DFT results

tetragonal LaOCl (#129), pressure: 4.5 GPa
functional: DFT (PBEsol)
lattice constant a: 4.014 Å
lattice constant c: 6.694 Å
density: 5.862 g/cm³
mean distance to the nearest neighbour: 2.564 Å
shortest distance from Cl to its first shell of neighbours: 3.004 Å
longest distance from Cl to its first shell of neighbours: 3.327 Å
expt.: LaOCl (P4/nmm) at ambient pressure: a = 4.12, c = 6.883 Å (293 K, diffraction); LaOCl (P4/nmm) at ambient pressure: density = 5.41 g/cm³

TiSi2C3 (I-4m2)
functional: HSEsol
theoretical band gap: 1.64 eV

delta-TiH₂
functional: DFT (PBEsol)
density of states within about 0.2 eV of the Fermi level: 0.564 states/eV per atom
mean Fermi velocity: 1.942 10⁵ m/s

rhombohedral GaBAsSb (#160), (0001)-plane biaxial strain: +0.8%
functional: DFT (PBEsol)
volume: 20.5 Å³ per atom